DFT results

formula, symmetry, case, method, remark, result, experiment
WNbTe4, -, ultrathin sheet, WC, -, work function Φ 4.95 eV, -
K3As, Fm-3m, -, GW (G₀W₀@PBEsol), -, "theoretical direct gap Eg,dir 1.350 eV", -
rhombohedral CsGeCl3, -, "biaxial ε∥ = -1.5%, (0001) plane", HSE06@PBE, -, "theoretical direct gap Eg,dir 2.683 eV", -
In2PdPt, #12, using the PtPdCd2 cell parameters, PBE, -, mean nearest-neighbour (NN) spacing 2.837 Å; average of the 12 shortest interatomic distances from the In site 2.937 Å, -
antifluorite Rb2S, Fm-3m, -3% biaxial strain in the (001) plane, PBEsol, -, frequency of the lowest Γ-point optical mode (negative values denote imaginary frequencies) 87.96 1/cm, -
AlGaAsSb, #160, "biaxial ε∥ = -3%, (0001) plane", PET-MAD-S 1.6 (machine-learned potential), -, cell volume per atom 24.7 Å^3/atom, -
fluorite CdF2, Fm-3m, on the lattice of CaF2, rev-vdW-DF2, -, hole conductivity effective mass (directional harmonic mean) 2.741 m_e, -
SnGeSi2O8, #1, "biaxial ε∥ = +2.4%, (001) plane", PW91, doubtful, hole conductivity effective mass (directional harmonic mean) 3.175 m_e, -
InAlO3, R32, -, PBE, -, stiffness matrix element C33 285.1 GPa; stiffness matrix element C44 75.57 GPa; Poisson's ratio (Voigt–Reuss–Hill average) 0.304; longitudinal wave speed cL in a polycrystal 7.200 km/s; polycrystalline shear wave velocity 3.823 km/s; ΘD (elastic) 573.4 K, -
WMoO5, #38, -, SevenNet-l3i5 (machine-learned potential), -, cell volume per atom 14.2 Å^3/atom, -
InSbSe2Te, #160, -, PET-OMAD-S+D3(BJ) (machine-learned potential), -, stiffness matrix element C44 21.74 GPa; Poisson's ratio (Voigt–Reuss–Hill average) 0.324, -
GaTa3, #223, -, PBEsol, -, electronic density of states near the Fermi level (within about 0.2 eV) 1.405 states/eV per atom, -
PtTe, #166, "+1.5% biaxial strain in (0001), no Poisson relaxation", rev-vdW-DF2, -, theoretical electronic band gap 0.00 eV, "unstrained PtTe (R-3m): band gap 0 eV (a metal, no gap)"
Ga5Y2N7, #166, -, PET-MAD-S 1.6 (machine-learned potential), -, ΔEf -0.61 eV atom⁻¹, -
alpha-Sn, #227, under 4 GPa, LDA, -, electronic density of states at the Fermi level N(EF) 0.038 states/eV per atom, -
GeBi2In2Te7, #164, -, rVV10, -, cell volume per atom 33.4 Å^3/atom, -
Al2In3P5, #160, "biaxial ε∥ = +2.4%, (0001) plane", GFN1-xTB (tight binding), -, cell volume per atom 25.0 Å^3/atom, -
Cs3Sb, #225, under 2 GPa, r2SCAN+D3(BJ)-ATM, -, theoretical electronic band gap 1.20 eV, "Cs3Sb (cubic, approximately NaTl type): band gap 1.6 eV (p-type)"
fluorite ThO2, -, "[001], [110] shear strain component = +3.6%", r2SCAN, -, E(ε) − E(0) 4.490 meV per atom; stress in shear 2.729 GPa, -
HgCdSTe, #160, "biaxial ε∥ = -3%, (0001) plane", PET-OMAD-S (machine-learned potential), -, cell volume per atom 28.6 Å^3/atom, -
Na2CaOF2, P4/mmm, -0.5% biaxial strain in the (001) plane, PBEsol, -, E(ε) − E(0) 0.454 meV per atom; mean in-plane stress (negative in compression) -0.545 GPa, -
FeTiO4, #21, -, PBEsol, -, net magnetization 0.00 μB/atom, -
Mg3HgS2Se2, #35, -, RPBE, doubtful, hole conductivity effective mass (directional harmonic mean) 0.454 m_e, -
β-SrBr2, #225, -, PBEsol, -, GH 11.35 GPa; VRH Young's modulus 30.42 GPa; stiffness matrix element C11 63.07 GPa; stiffness matrix element C12 16.04 GPa; stiffness matrix element C44 6.64 GPa, -